Calculated properties

crystal	symmetry	system	functional	remark	result	expt.
SbBiSeTe2	-	2D sheet	PBE+D3(BJ)	-	theoretical band-gap energy 0.75 eV	-
CaMg2Bi2	P-3m1	-	WC	-	harmonic average of the effective mass of holes over crystal directions 0.092 m_e	hole mass 0.46 m_e (single crystal, density-of-states mass from room-temperature Seebeck and Hall data)
ordered PtGe0.5Si0.5	Pmc2_1	-	DFT (PBE)	-	formation energy -0.55 eV atom⁻¹	-
L21 FeCo2Si	-	-	DFT (PBE)	-	a 5.620 Å; volumetric mass density 7.551 g/cm3; mean nearest-neighbour distance 2.434 Å; mean Si–neighbor distance (8 nearest neighbors) 2.434 Å	a = 5.636 Å
Al4IrNiCo2	P4/mmm	superlattice with 2/2 periodicity	DFT (PBEsol)	-	formation energy -0.70 eV atom⁻¹	-
MoVTi	Imma	-	DFT (PBEsol)	-	theoretical band-gap energy 0.00 eV	-
Bi2Se2Te	-	2D sheet	PBE0@PBE	-	theoretical band-gap energy 2.31 eV	-
PbHgTe2	-	sheet, two layers, parallel, Te over Hg	rev-vdW-DF2	doubtful	IP 5.30 eV	-
ordered Hf0.5Zr0.25Ti0.25O2	P-4m2	superlattice with 2/2 periodicity	GLLB-SC	doubtful	harmonic average of the effective mass of holes over crystal directions 2.771 m_e	-
InNi2Sb	Pmn2_1	-	DFT (PBEsol)	doubtful: it relaxed to a cell whose proportions differ from the given one's by over 8%	formation energy -0.10 eV atom⁻¹	-
MoTe2	-	2D sheet, 2L, parallel orientation, Te eclipsing Te	DFT-LDA	-	IP 5.13 eV	-
SrCa	Pmmm	3 + 3 superlattice	DFT (PBEsol)	-	mean Sr–neighbor distance (12 nearest neighbors) 4.078 Å	-
InSe	-	2D sheet	PBE+D3(BJ)	-	a 4.027 Å; mean nearest-neighbour distance 2.663 Å; vertical height h between the lowest and highest atoms 5.391 Å	-
NiPtCo	P3m1	-	DFT (PBEsol)	-	formation energy 0.02 eV atom⁻¹	-
RuTiLaKO6	P4mm	superlattice with 1/1 periodicity	MACE-MPA-0 (machine-learned potential)	-	formation energy -2.53 eV atom⁻¹	-
C15 Zn2Hf	-	-	DFT (PBE)	-	volume 16.5 Å3/atom	volume 16.34 Å³/atom (diffraction)
MoSe2	-	2D sheet, 2L, θ = 180°, Se atop Se	r2SCAN meta-GGA	-	EA 3.97 eV	-
PtCoGeSi	P4mm	-	optB88-vdW	doubtful: it includes the strain energy of another functional's geometry	formation energy -0.18 eV atom⁻¹	-
Al2ScLaO6	P4/mmm	superlattice with 1/1 periodicity	DFT (PBEsol)	-	theoretical band-gap energy 1.97 eV	-
ordered Cs0.5K0.5AlF4	P-4m2	superlattice with 1/1 periodicity	rSCAN	doubtful: it includes the strain energy of another functional's geometry	formation energy -3.53 eV atom⁻¹	-
ordered RbLiSe0.5S0.5	P2_1/m	superlattice with 4/4 periodicity	r2SCAN meta-GGA	-	volumetric mass density 3.273 g/cm3; mean nearest-neighbour distance 2.822 Å; a 7.398 Å; b 4.503 Å; length of lattice vector c 18.02 Å; lattice angle β of the conventional cell 90.15 °	-
AlCuPtAg	P4/mmm	superlattice with 2/2 periodicity	EAM (force field)	-	volume 14.8 Å3/atom	-
Ga2Al2Se3S3	P1	1 + 1 superlattice	r2SCAN0	-	theoretical band-gap energy 3.63 eV	-
Al2LaBaSi2	P6mm	superlattice with 1/1 periodicity	PET-OMAD-S (machine-learned potential)	-	bulk modulus B 50 GPa	-
Ga2ScAlAs4	Pm	1 + 1 superlattice	PET-OMAD-S+D3(BJ) (machine-learned potential)	-	formation energy -0.35 eV atom⁻¹	-
Zn2SeS	P3m1	2 + 2 superlattice	GLLB-SC	-	CBM effective mass 0.16 m_e	-
GaBiSb2Se6	P1	1 + 1 superlattice	DFT (PBE)	-	volume 33.3 Å3/atom	-
PtK2SeS	Pmmn	superlattice with 2/2 periodicity	DFT-LDA	-	volumetric mass density 5.347 g/cm3; mean nearest-neighbour distance 2.727 Å; a 3.652 Å; b 7.002 Å; length of lattice vector c 18.67 Å; mean S–neighbor distance (2 nearest neighbors) 2.363 Å	-
Ba6PNBi2	P-6m2	superlattice with 2/2 periodicity	DFT (PBE)	-	volumetric mass density 5.433 g/cm3; mean nearest-neighbour distance 3.055 Å; a 7.934 Å; length of lattice vector c 14.43 Å; mean N–neighbor distance (6 nearest neighbors) 2.750 Å; mean P–neighbor distance (6 nearest neighbors) 3.015 Å	-
CoMnAs2P2	P2	superlattice with 2/2 periodicity	SevenNet-0 (machine-learned potential)	doubtful: it relaxed to a cell whose proportions differ from the given one's by over 8%	bulk modulus B 136 GPa	-
NiPt2Fe	Pmmm	-	DFT (PBEsol)	-	formation energy -0.18 eV atom⁻¹	-
NiCoSi2Ge2	R3m	superlattice with 2/2 periodicity	DFT (PBE)	doubtful: the average over energy may be far from the value at the Fermi level itself, and can even change the other way	near-Fermi-level density of states (DOS, window half-width ≈ 0.4 eV) 0.268 states/eV per atom	-